DFT results

HSE06 run on Fe2Co2Ni (space group I4mm), (100) surface, 6.1 Å film (remark: doubtful: it includes the strain energy of another functional's geometry) finished: surface energy = 2.10 J/m²
LDA run on BiAt (space group C2/m), P substituting for Bi (P(Bi)) (5-fold site), substituted fraction x = 1/12 finished: calculated widest gap near the Fermi level = 0.303 eV, calculated gap between filled and empty levels = 0.303 eV
r2SCAN run on Ba3NiRu2Ir3Sb6 (space group F222) finished: density of states within about 0.4 eV of the Fermi level = 0.569 states/eV per atom
rVV10 run on 2H-tantalum disulfide (space group P63/mmc), Sb substituting for S (Sb(S)), substituted fraction x = 1/16 (remark: doubtful: the cells may differ in a second way, such as a distortion that only some of them made, so their differences needn't come from the stated change) finished: density of states within about 0.4 eV of the Fermi level = 0.657 states/eV per atom
SG4 run on PtNiZn3 (space group C2/c), (001) surface, 8.6 Å film finished: density of states within about 0.2 eV of the Fermi level = 0.404 states/eV per atom
HSE06 run on Cd3HgSe2Te2 (space group Cm) finished: calculated widest gap near the Fermi level = 0.949 eV, calculated gap between filled and empty levels = 0.949 eV
PBEsol run on Mg5ZnO6 (space group R32), B substituting for Zn, 1 in 4 finished: substitution energy = 1.31 eV
r2SCAN run on Ga3In3SSe5, freestanding sheet finished: lattice constant a = 3.864 Å, lattice constant b = 20.15 Å, height between the outermost atoms = 5.434 Å
r2SCAN run on WUB4 (space group Cmmm) finished: density of states within about 0.4 eV of the Fermi level = 0.476 states/eV per atom, spin polarisation near the Fermi level = 27.58 %
PBEsol run on Pt3Fe (space group P63/mmc) finished: energy of formation = -0.14 eV per atom [lab value: Pt3Fe (Pm-3m): formation enthalpy = -82.78 kJ/mol (high-temperature direct synthesis calorimetry)]
PET-MAD-S 1.6 (machine-learned potential) run on PtCa2Ge2 (space group C2/m), Pb substituting for Ge (Pb(Ge)) (4-fold site), substituted fraction x = 1/12 finished: substitution energy = 0.55 eV
HSE06 run on zinc-blende CdSe (space group F-43m) finished: volume = 29.0 Å³ per atom [lab value: CdSe (P63mc): volume = 28.05 Å³/atom (diffraction)]
TM run on InSiTe3 (space group C2/m), freestanding sheet, 1-layer-thick film finished: electron affinity = 4.27 eV
mBEEF run on titanium trialuminide (space group I4/mmm), Pt substituting for Al (Pt(Al)) (site 4 of 5), doped with 4.17% platinum finished: density of states within about 0.4 eV of the Fermi level = 0.443 states/eV per atom
r2SCAN run on CuDySi (space group P63/mmc) finished: density of states within about 0.2 eV of the Fermi level = 1.415 states/eV per atom, spin polarisation near the Fermi level = -71.94 %, largest spin moment on one atom = 4.797 μB
r2SCAN+rVV10 run on Sr2SnI6 (space group C2/m), sheet, 1 layer finished: mean electron mass = 0.50 electron masses